Formula, Symmetry, System, Method, Remark, Result, expt.
orthorhombic MgSc2SiO6, Pbcm, spin polarisation off, r²SCAN+U, -, theoretical density 3.63 g/cc, -
PtRh2Se5, R-3m, -, r²SCAN+rVV10, -, magnetic moment 0.0 μB per atom, -
TiBN2, Pmc21, -, DFT-r2SCAN, -, maximum local magnetic moment 0.45 μB; net magnetization 0.00 T; absolute DOS spin polarization at EF 0.00 %; magnetic energy difference ΔE = E_other − EFM (lowest-energy other order) -16 meV per magnetic atom, -
orthorhombic CoHfO3, Pnma, -, r²SCAN+U, -, theoretical density 8.25 g/cc; energy relative to competing phases 18 meV atom⁻¹, -
trigonal Nb4Mn6ZnGa, P-3m1, -, DFT-PBEsol, -, bulk modulus K 225 GPa, -
trigonal ZnInSbTe, P3m1, -, r²SCAN+rVV10, -, magnetic moment 0.0 μB per atom, -
orthorhombic ZnPtS2, Pnnm, -, r²SCAN+rVV10, -, calculated Eg^dir 2.02 eV, -
tetragonal La2CoTiAsN3, P4/nmm, -, DFT-r2SCAN, the magnetic order is undecided, magnetic moment 0.1 μB per atom, -
Ba7Gd3Y3PtTe12, R3, -, DFT-r2SCAN, -, theoretical density 5.77 g/cc; atomization energy per atom 4.55 eV atom⁻¹; density of states at the Fermi energy 0.127 per eV per atom, -
trigonal PdC, P-3, -, r²SCAN+rVV10, -, magnetic moment 0.0 μB per atom, -
monoclinic GaV2O4, P2/c, -, r²SCAN+U+rVV10, -, magnetic moment 0.0 μB per atom, -
monoclinic SnV2O5, P2_1/c, -, r²SCAN+U+rVV10, -, theoretical density 5.79 g/cc; energy relative to competing phases 11 meV atom⁻¹, -
tetragonal Co2ZnSi, P4/mmm, -, DFT-r2SCAN, -, average volume per atom 11 A^3/atom, -
half-Heusler LiCaAs, F-43m, (110) surface, DFT-r2SCAN, -, ionization potential 4.1 eV, -
CrNiSi2, C2/m, -, DFT-r2SCAN, -, magnetic moment 0.0 μB per atom, -
hexagonal NbAs, P-6m2, -, r²SCAN+rVV10, -, calculated energy band gap 0.0 eV, "NbAs (I41md): band gap 0 eV (metallic, no gap)"
orthorhombic YAlB4, Pbam, -, DFT-r2SCAN, -, heat of formation -0.5 eV atom⁻¹, -
Al2Te3, P21/m, -, r²SCAN+rVV10, -, calculated energy band gap 0.7 eV, Al2Te3 (phase not stated): band gap 2.5 eV
Hf5B2, P-6m2, -, DFT-r2SCAN, -, calculated energy band gap 0.0 eV, -
monoclinic ScTh3P2O3N, P2_1/m, -, DFT-r2SCAN, -, bulk modulus K 140 GPa, -
BaSr5O6, C2/m, (131) surface, DFT-r2SCAN, -, ionization potential 3.6 eV, -
orthorhombic Sc2S3, Fddd, -, r²SCAN+rVV10, -, calculated Eg^dir 1.33 eV, band gap 2.8 eV
NaLi7I8, Fm-3m, -, DFT-r2SCAN, -, bulk modulus K 20 GPa, -
Heusler Pd2TiSn, -, (331) surface, DFT-PBEsol, -, WF 4.6 eV, -